DFT (PBEsol) gives Hf4CN3 in C2/m a cell volume per atom of 12 Å3/atom.
r2SCAN meta-GGA gives Sn2GeSi9 in P31m a cell volume per atom of 23 Å3/atom.
DFT (PBEsol) predicts that HgCd5SeTe5 in P1 has a cell volume per atom of 33 Å3/atom.
PET-MAD-S 1.6+D3(BJ) (machine-learned potential) predicts that SnF4 in I4/mmm has a cell volume per atom of 13 Å3/atom. Experimentally, it has a volume of 13.01 Å³/atom (diffraction).
DFT (PBEsol) gives hcp iron a cell volume per atom of 10 Å3/atom. Experiment gives Fe (Im-3m) a volume of 11.78 Å³/atom (diffraction).
MACE-MPA-0 (machine-learned potential) gives In3K in Fm-3m a cell volume per atom of 30 Å3/atom.
SevenNet-0 (machine-learned potential) gives Al9Rh2 in P21/c a cell volume per atom of 16 Å3/atom. Experimentally, Al9Rh2 (P21/c) has a volume of 16.11 Å³/atom (diffraction).
DFT-LDA predicts that hexagonal Na3P in P63/mmc has a cell volume per atom of 22 Å3/atom. In the lab, it shows a volume of 23.32 Å³/atom (165 K, diffraction).
PET-MAD-S 1.6 (machine-learned potential) predicts that niobium diphosphide in C2/m has a cell volume per atom of 16 Å3/atom.
SevenNet-l3i5 (machine-learned potential) predicts that Gd4O4SeS in P2/m has a cell volume per atom of 18 Å3/atom.
MACE-MPA-0 (machine-learned potential) predicts that ZnHgCdTe3 in Cm has a cell volume per atom of 34 Å3/atom.
DFT (PBE) predicts that germanium has a cell volume per atom of 24 Å3/atom. In the lab, Ge (Fd-3m) shows a volume of 22.63 Å³/atom (298 K, diffraction).